Simulation summary

Task: estimate the r2SCAN result for MgIrCuGa (space group F-43m).
Answer: volume 14.0 Å³/atom

Q: What does r2SCAN give for La$_{3}$Ru$_{2}$Ga$_{9}$ (space group #71)?
A: The unscreened plasma energy of free electrons is 1.93 eV, the least unscreened plasma energy over polarisations is 1.68 eV, the lowest plasmon is 14.12 eV, the sunlight absorbed by an opaque piece is 43 %, the daylight through a 10 nm film is 17 % and the width of hyperbolic range is 0.00 eV.

Q: What does r2SCAN give for La$_{2}$NiRh$_{4}$Sn$_{3}$ (space group #115)?
A: The electrons per atom (filled shells, La 5d) is 2.0, the band centre from the Fermi level (filled shells, La 5d) is -2.41 eV, the electrons per atom (filled shells, La 4f) is 0.2, the band centre from the Fermi level (filled shells, La 4f) is -1.73 eV, the electrons per atom (filled shells, Ni 3d) is 8.8 and the band centre from the Fermi level (filled shells, Ni 3d) is -1.50 eV.

Task: estimate the r2SCAN result for ScNpO$_{3}$ (space group #62).
Answer: net moment 0.00 μB/atom

Task: estimate the r2SCAN+rVV10 result for CaScSb (space group I4/mmm) (remark: metallic, and in good metals electrons carry most of the heat).
Answer: bulk over shear modulus 1.53, longitudinal sound speed 4.90 km/s, transverse sound speed 2.90 km/s, mean sound speed 3.21 km/s, Debye temperature 317 K and minimum lattice thermal conductivity 0.66 W/(m K)

Task: estimate the r2SCAN result for PtGe$_{2}$ (space group #14).
Answer: mean Bader charge (Pt) -0.91 e and mean Bader charge (Ge) 0.45 e

Q: What does r2SCAN+rVV10 give for Rb$_{2}$AgGdCl$_{6}$ (space group #225)?
A: The field gradient Vzz (Rb) is 0.00 ×10²¹ V/m², the field gradient Vzz (Ag) is 0.00 ×10²¹ V/m², the field gradient Vzz (Gd) is 0.00 ×10²¹ V/m², the field gradient Vzz (Cl) is 4.63 ×10²¹ V/m², the field gradient's asymmetry (Cl) is 0.00 and the quadrupole coupling size (Cl) is 9.14 MHz.

Task: estimate the r2SCAN+U result for LiAgPuBr$_{6}$ (space group #163).
Answer: mean Bader charge (Li) 0.91 e, mean Bader charge (Ag) 0.60 e, mean Bader charge (Pu) 2.09 e and mean Bader charge (Br) -0.60 e

Q: What does r2SCAN+rVV10 give for Rb$_{2}$CdSiTe$_{4}$ (space group #121)?
A: The mean Bader charge (Rb) is 0.78 e, the mean Bader charge (Cd) is 0.61 e, the mean Bader charge (Si) is 0.86 e and the mean Bader charge (Te) is -0.76 e.

Q: What does r2SCAN+rVV10 give for KNaHgBr$_{4}$ (space group #11)?
A: The quadrupole coupling size (Na) is 1.52 MHz and the highest NQR line (Na) is 0.764 MHz.

Task: estimate the r2SCAN+rVV10 result for PbTiO$_{3}$ (space group #12).
Answer: electron mass (along b) 3.5 m_e, electron mass (at 14° from a) 7.5 m_e and electron mass (at 14° from the normal to the ab plane) 10 m_e

Q: What does r2SCAN give for SrTcO$_{3}$ (space group #74)?
A: The Neel temperature is 814 K, the mean field temperature is 1080 K, the Curie Weiss temperature is -968 K, the magnon bandwidth is 225 meV and the fastest magnon speed is 81 km/s.
In the lab, SrTcO3 (Pm-3m) shows a Néel temperature of 1023 K.